DFT results

| formula | symmetry | system | lab value | theory | volume [Å³/atom] |
|---|---|---|---|---|---|
| tetragonal Sb | P4/mmm | - | Sb (R-3m): volume 29.99 Å³/atom (78 K, diffraction) | PET-MAD-S 1.6 (machine-learned potential) | 29.3 |
| β-cristobalite SiO$_2$ | Fd$\bar{3}$m | - | volume 15.04 Å³/atom (diffraction) | GGA-PBE | 17.2 |
| tetragonal Cu$_2$SnO$_4$ | I$\bar{4}$2m | - | - | GGA-PBEsol | 12.3 |
| Li2FeCuO4 | I-4m2 | -1.5% uniaxial strain along [001] | - | GGA-PBEsol | 8.4 |
| hexagonal HfSiC$_2$ | P6$_3$mc | +1% (10$\bar{1}$0) biaxial strain | - | SevenNet-0 (machine-learned potential) | 12.9 |
| orthorhombic MgSiAs$_2$O$_8$ | Amm2 | - | - | r²SCAN | 11.2 |
| orthorhombic ZrTaTi$_2$Si$_4$ | Cmmm | +1% strain applied along the [100] axis | - | PET-OMAD-S (machine-learned potential) | 15.4 |
| orthorhombic MgZn$_6$O$_7$ | Imm2 | +3% (001) biaxial strain | - | rigid-ion Morse (force field) | 11.8 |
| monoclinic HfTiV$_2$O$_8$ | Cm | - | - | GGA-PBEsol | 11.8 |
| 27R-SiC | R3m | +1.2% uniaxial strain along [1-100] | unstrained SiC (27-layer polytype, R3m): volume 10.34 Å³/atom (diffraction) | GGA-PBEsol | 10.4 |
| TaSi3C4 | P3m1 | - | - | GFN1-xTB (tight binding) | 11.9 |
| trigonal Cd$_4$S$_2$SeTe | P3m1 | - | - | PET-OMat-S (machine-learned potential) | 29.5 |
| alpha-Mg$_3$Bi$_2$ | - | - | - | SevenNet-l3i5 (machine-learned potential) | 28.9 |
| monoclinic KBiHf$_2$O$_6$ | C2/m | - | - | MACE-MPA-0 (machine-learned potential) | 18.6 |
| tetragonal NbMnN | I4$_1$md | +1% (001) biaxial strain | - | GGA-PBEsol | 11.4 |
| HfTi2SiO8 | Pmmm | - | - | r²SCAN | 10.4 |